YMoN3 [Ama2] was studied in PBE0-1/3, where its calculated widest gap in the density of states around EF equals 3.287 eV and its calculated E_gap (HOMO-LUMO) equals 3.287 eV.

Mn3Sn [P63/mmc] was studied in PBEsol, where its magnetic moment per atom equals 1.25 Bohr magnetons per atom.

the CoPt2Ni3 (10-10) surface [P-3m1] (6.8 Å thick) was studied in HSE06 (remark: doubtful: the run may have ended in a false, metastable or unconverged electronic or spin state), where its maximum local spin moment equals 2.421 μB.

Within PBEsol, the (101) surface of NaAlH4 [I41/a] (9.0 Å film) is found to have an electron affinity of 1.17 eV.

Ti4AlC2S [P-6m2] was studied in HISS, where its density of states within about 0.2 eV of the Fermi energy equals 0.188 states/eV per atom.

Within PBEsol, Zr6SnGeSi2 [Amm2] is found to have a calculated bandgap of 0.00 eV.

the Co (0001) surface [P6/mmm] (6.4 Å thick) was studied in r2SCAN, where its electron work function equals 4.81 eV. Experimentally, Co (hcp, P63/mmc) has a work function of 5.1 eV ((0001) face, 300 K, photoemission).

Within optB88-vdW, a S atom occupying a Se lattice site (SSe) in TiSe [P-6m2] (1 of 18 replaced) is found to have a density of states within about 0.4 eV of the Fermi energy of 0.424 states/eV per atom.

Within HSE06, the Zr2RuGa3 (10-10) surface [P63/mmc] (4.5 Å thick) is found to have an electron work function of 3.50 eV.

Within LDA, the (010) surface of In2Au2Sn [P21/m] (9.4 Å film) (remark: doubtful) is found to have a density of states within about 0.2 eV of the Fermi energy of 0.470 states/eV per atom.

Within PBEsol, Mn9SiGe2 [P-3m1] is found to have a density of states within about 0.4 eV of the Fermi energy of 1.156 states/eV per atom, a near-EF spin polarization of 50.89 %, a Voigt–Reuss–Hill shear modulus of 73.84 GPa, a polycrystalline Young's modulus (Hill) of 199.7 GPa, a maximum local spin moment of 1.655 μB and a mixing energy relative to Mn3Ge and Mn3Si in the Pm-3m structure of 1.948 meV atom⁻¹.

Within HSE06, the HfSb2 (101) surface [I4/mcm] (4.5 Å thick) is found to have an electron work function of 4.53 eV.

An Au atom occupying a Pt lattice site (AuPt) in WMoPt2 [P4/mmm] (1 of 16 replaced) was studied in r2SCAN+D3(BJ), where its density of states within about 0.4 eV of the Fermi energy equals 0.721 states/eV per atom.

Within r2SCAN+rVV10, the Ta8Ni (110) surface [I4/mmm] (6.7 Å thick) is found to have a density of states within about 0.2 eV of the Fermi energy of 1.227 states/eV per atom.

Within LDA, Cd6TeS4Se [Cm] (remark: doubtful: it includes the strain energy of another functional's geometry) is found to have a mixing energy relative to Cd6S5Se and Cd6Te5Se in the Cm structure of 17.68 meV atom⁻¹.

A neutral O vacancy (VO) (next to 2 Ir and 4 Li) in Li3IrO4 [P-1] (32 atoms/cell) was studied in r2SCAN, where its total spin magnetic moment of the cell equals 0.000 μB and its maximum local spin moment equals 0.978 μB.

the K2AgCoH6 (11-20) surface [P-3m1] (8.4 Å thick) was studied in r2SCAN+rVV10, where its electron affinity equals 2.30 eV.

Within PBEsol, the (110) surface of Ir5CoAl4 [P4/mmm] (8.4 Å film) is found to have a density of states within about 0.2 eV of the Fermi energy of 0.714 states/eV per atom, a near-EF spin polarization of -23.25 % and a maximum local spin moment of 1.954 μB.

The (11-20) surface of HfTi3C2N2 [R3m] (6.1 Å film) was studied in PBEsol, where its surface energy equals 3.37 J/m^2.

Within r2SCAN, a Zn atom occupying an In lattice site (ZnIn) in Pd4In3Al [R3] (1 of 12 replaced) is found to have a density of states within about 0.4 eV of the Fermi energy of 0.333 states/eV per atom.

A neutral Sn vacancy (VSn) in a sheet of SnPtO4 (36 atoms/cell) was studied in HSE06, where its thickness d from the bottommost to the topmost atom equals 2.079 Å, its average outward displacement of the defect's nearest neighbors equals 0.187 Å and its maximum host-atom displacement equals 0.289 Å.

Within PBEsol, the Fr2PdBr6 (111) surface [Fm-3m] (6.2 Å thick) is found to have an ionization potential of 6.07 eV.

A 2D sheet of RhTeCl [C2/m] (3-layer) was studied in r2SCAN+D3(BJ), where its ionization potential equals 5.48 eV.

Within mBEEF, a (010)-oriented film of Y6N5F (thickness ≈ 10 Å, indexed as {110} in the underlying cubic cell) is found to have an electron work function of 3.03 eV.